{"compound": "HfZrTi2N2", "space_group": "Amm2", "method": "DFT (PBEsol)", "volume [Å³/atom]": 13.7}
{"compound": "AlBAs2", "space_group": "P3m1", "method": "DFT (PBEsol)", "bulk modulus [GPa]": 91}
{"compound": "InGaAl2N4", "space_group": "I-4", "method": "PET-OMat-S (machine-learned potential)", "volume [Å³/atom]": 12.1}
{"compound": "L12 ScPt3", "space_group": "Pm-3m", "method": "DFT (PBEsol)", "elastic constant C44 [GPa]": 134.3, "Poisson's ratio (Hill average)": 0.294, "longitudinal speed of sound in a polycrystal [km/s]": 4.695, "transverse speed of sound in a polycrystal [km/s]": 2.537, "elastic Debye temperature [K]": 338.6}
{"compound": "ScAlN2", "space_group": "P4/mmm", "method": "DFT (PBE)", "mean electron mass [m_e]": 0.24}
{"compound": "wurtzite BP", "space_group": "P63mc", "system": "at 8 GPa", "method": "PBEsol on HSE06 bands + SOC", "remark": "doubtful", "electron mobility at 300 K (mean over directions) [cm²/(V s)]": 3496, "electron mobility at 300 K (in the basal plane) [cm²/(V s)]": 2818, "electron mobility at 300 K (along c) [cm²/(V s)]": 4853, "hole mobility at 300 K (mean over directions) [cm²/(V s)]": 1876, "hole mobility at 300 K (in the basal plane) [cm²/(V s)]": 2018, "experiment": "BP (F-43m): hole mobility 500 cm²/(V s) (1e+18 carriers per cm³, 295 K); BP (F-43m) at ambient pressure: electron mobility 120 cm²/(V s) (300 K, drift mobility, purest material), hole mobility 70 cm²/(V s) (300 K); BP (zincblende, F-43m) at ambient pressure: electron mobility 120 cm²/(V s) (300 K, drift mobility)"}
{"compound": "LaOF", "space_group": "R-3m", "system": "on the lattice of YOF", "method": "DFT (PBEsol)", "mean electron mass [m_e]": 1.30}
{"compound": "NiRu2Al", "space_group": "F-43m", "method": "DFT (PBEsol)", "remark": "doubtful: the cell is unstable against strain in DFT", "elastic constant C11 [GPa]": 141.1, "elastic constant C12 [GPa]": 292.2, "elastic constant C44 [GPa]": 101.3}
{"compound": "hexagonal close-packed Zn", "system": "at 20 GPa", "method": "r2SCAN meta-GGA", "density of states within about 0.2 eV of the Fermi level [states/eV per atom]": 0.165, "mean Fermi velocity [10⁵ m/s]": 11.96, "Drude plasma energy (mean over directions) [eV]": 7.954, "Drude plasma energy (in the basal plane) [eV]": 7.181, "Drude plasma energy (along c) [eV]": 9.309, "resistivity times mean free path, ρλ (mean over directions) [10⁻¹⁶ Ω m²]": 11.29, "experiment": "Zn (P63/mmc) at ambient pressure: plasma energy 10 eV, plasma energy 10.01 eV"}
{"compound": "NaNCO", "space_group": "R3m", "system": "+1.5% biaxial strain in the (0001) plane, other dimensions held", "method": "mBJ", "mean electron mass [m_e]": 0.71}
{"compound": "zinc-blende InP", "method": "DFT (PBE)", "hole mass (harmonic mean over directions) [m_e]": 0.129, "experiment": "hole mass 0.4 m_e (averaged)"}
{"compound": "zinc-blende ZnTe", "method": "DFT (PBEsol)", "lattice constant a [Å]": 6.068, "density [g/cm³]": 5.737, "mean distance to the nearest neighbour [Å]": 2.628, "mean distance from Te to its 4 nearest neighbours [Å]": 2.628, "experiment": "a = 6.101 Å, density 5.65 g/cm³ (zincblende, 300 K)"}
{"compound": "Mg2FeBr6", "space_group": "Fm-3m", "method": "r2SCAN meta-GGA", "volume [Å³/atom]": 27.0}
{"compound": "NbRe2", "space_group": "P-3m1", "method": "DFT (PBEsol)", "lowest optical phonon at the zone centre (negative if imaginary) [cm⁻¹]": 106.9, "resistivity from phonons at 300 K (in the basal plane) [μΩ cm]": 15.50, "resistivity from phonons at 300 K (along c) [μΩ cm]": 16.17, "electron-phonon coupling constant λ": 0.994, "electrons' mean free path at 300 K [nm]": 4.097}
{"compound": "LiGaGe", "space_group": "P63mc", "method": "PBE+D3(BJ)", "density of states within about 0.2 eV of the Fermi level [states/eV per atom]": 0.076}
{"compound": "GeSi3", "space_group": "P-4m2", "system": "-1.6% biaxial strain in the (001) plane", "method": "MACE-MPA-0 (machine-learned potential)", "energy relative to the unstrained cell [meV/atom]": 4.085, "mean in-plane stress, positive in tension [GPa]": -1.964}